Computed values

PW91 predicts that yttrium scandium nitride (YSc2N3) (P-3m1, no. 164) (remark: doubtful) has a modulus of rigidity (Hill average) of 135.8 GPa, a Hill-averaged Young's modulus of 325.5 GPa, a second-order elastic constant C11 of 360.0 GPa, a second-order elastic constant C12 of 91.98 GPa, a second-order elastic constant C13 of 84.30 GPa and a second-order elastic constant C33 of 380.4 GPa.
SevenNet-l3i5 (machine-learned potential) predicts that KBe2BO3H2 (R32) has a modulus of rigidity (Hill average) of 35.81 GPa, a Hill-averaged Young's modulus of 89.04 GPa, a second-order elastic constant C11 of 210.8 GPa, a second-order elastic constant C12 of 65.16 GPa, a second-order elastic constant C13 of 20.00 GPa and a second-order elastic constant C33 of 44.65 GPa.
GFN1-xTB (tight binding) gives PbSi5N8 (R-3m, no. 166) a modulus of rigidity (Hill average) of 157.1 GPa, a Hill-averaged Young's modulus of 377.2 GPa, a second-order elastic constant C11 of 422.2 GPa, a second-order elastic constant C12 of 97.30 GPa and a second-order elastic constant C13 of 106.4 GPa.
rev-vdW-DF2 gives boron monoarsenide (P-6m2, no. 187) a modulus of rigidity (Hill average) of 39.35 GPa, a Hill-averaged Young's modulus of 97.01 GPa, a second-order elastic constant C11 of 337.6 GPa, a second-order elastic constant C12 of 96.36 GPa and a second-order elastic constant C13 of -0.34 GPa. Experiment gives BAs (cubic, F-43m) a shear modulus of 128 GPa and a Young's modulus of 388 GPa (single crystal).
GGA-PBE predicts that Hf3SiO8 (P-43m, no. 215) (keeping the Hf3TiO8 lattice) has a modulus of rigidity (Hill average) of 76.44 GPa, a Hill-averaged Young's modulus of 204.2 GPa, a second-order elastic constant C11 of 341.6 GPa, a second-order elastic constant C12 of 139.5 GPa and a second-order elastic constant C44 of 63.33 GPa.
MACE-MPA-0 (machine-learned potential) predicts that barium samarium protactinium oxide (Ba2SmPaO6) (Fm-3m, no. 225) has a modulus of rigidity (Hill average) of 57.84 GPa, a Hill-averaged Young's modulus of 149.0 GPa, a second-order elastic constant C11 of 216.7 GPa, a second-order elastic constant C12 of 67.66 GPa, a second-order elastic constant C44 of 48.79 GPa and a Poisson's ratio from the Hill-averaged bulk and shear moduli of 0.288.
PET-OMat-S (machine-learned potential) predicts that CoCuSn2 intermetallic (P-6m2, no. 187) has a modulus of rigidity (Hill average) of 32.12 GPa, a Hill-averaged Young's modulus of 86.07 GPa, a second-order elastic constant C11 of 114.8 GPa, a second-order elastic constant C12 of 75.19 GPa, a second-order elastic constant C13 of 72.45 GPa and a second-order elastic constant C33 of 138.7 GPa.
SevenNet-0 (machine-learned potential) predicts that Fe6GaBi intermetallic (P-6m2, no. 187) has a modulus of rigidity (Hill average) of 24.55 GPa, a Hill-averaged Young's modulus of 68.46 GPa, a second-order elastic constant C11 of 139.2 GPa, a second-order elastic constant C12 of 90.83 GPa, a second-order elastic constant C13 of 88.73 GPa and a second-order elastic constant C33 of 160.2 GPa.
PET-OMat-S (machine-learned potential) predicts that ZrAg5 (F-43m) has a modulus of rigidity (Hill average) of 39.35 GPa, a Hill-averaged Young's modulus of 103.7 GPa, a second-order elastic constant C11 of 136.1 GPa, a second-order elastic constant C12 of 74.53 GPa, a second-order elastic constant C44 of 46.39 GPa and a Poisson's ratio from the Hill-averaged bulk and shear moduli of 0.318.
MACE-MPA-0 (machine-learned potential) gives Bi4PO4Cl (C2/m, no. 12) a modulus of rigidity (Hill average) of 22.37 GPa and a Hill-averaged Young's modulus of 57.31 GPa.
PET-OMat-S (machine-learned potential) predicts that TiNbCo4 (Pmma) has a modulus of rigidity (Hill average) of 104.7 GPa, a Hill-averaged Young's modulus of 266.3 GPa, a Poisson's ratio from the Hill-averaged bulk and shear moduli of 0.272, a longitudinal sound speed in the polycrystalline material of 6.319 km s⁻¹, a transverse elastic wave velocity in the polycrystal of 3.535 km s⁻¹ and a θ_D from elastic constants of 505.6 K.
MACE-MPA-0 (machine-learned potential) gives cubic perovskite CaNbO3 (Pm-3m) a modulus of rigidity (Hill average) of 65.91 GPa, a Hill-averaged Young's modulus of 177.4 GPa, a second-order elastic constant C11 of 376.1 GPa, a second-order elastic constant C12 of 99.10 GPa, a second-order elastic constant C44 of 38.04 GPa and a Poisson's ratio from the Hill-averaged bulk and shear moduli of 0.346.
r²SCAN gives cubic diamond (carbon) a modulus of rigidity (Hill average) of 548.6 GPa, a Hill-averaged Young's modulus of 1175 GPa, a second-order elastic constant C11 of 1115 GPa, a second-order elastic constant C12 of 126.0 GPa and a second-order elastic constant C44 of 588.0 GPa. As measured, it has a shear modulus of 535.7 GPa (diamond), a Young's modulus of 1140 GPa (single crystal, GHz ultrasonic interferometry), a C11 of 1076 GPa (diamond, single crystal, 298 K, adiabatic), a C12 of 125 GPa (diamond, single crystal, 298 K, adiabatic) and a C44 of 576 GPa (diamond, 300 K).
PET-OMat-S (machine-learned potential) gives copper zinc scandium selenide (CuZn2ScSe4) (I-42m, no. 121) a modulus of rigidity (Hill average) of 17.81 GPa, a Hill-averaged Young's modulus of 48.36 GPa, a second-order elastic constant C11 of 70.37 GPa, a second-order elastic constant C12 of 47.92 GPa, a second-order elastic constant C13 of 49.68 GPa and a second-order elastic constant C33 of 75.26 GPa.
GGA-PBE predicts that gallium aluminum phosphide (GaAlP2) (R3m, no. 160) (keeping the GaAlAs2 lattice) has a modulus of rigidity (Hill average) of 42.84 GPa, a Hill-averaged Young's modulus of 96.56 GPa, a second-order elastic constant C11 of 105.2 GPa, a second-order elastic constant C12 of 15.20 GPa and a second-order elastic constant C13 of 9.25 GPa.
GGA-PBE gives Cd3STe2 (I-4m2, no. 119) a modulus of rigidity (Hill average) of 14.04 GPa, a Hill-averaged Young's modulus of 37.74 GPa, a second-order elastic constant C11 of 64.75 GPa, a second-order elastic constant C12 of 23.11 GPa and a second-order elastic constant C13 of 34.35 GPa.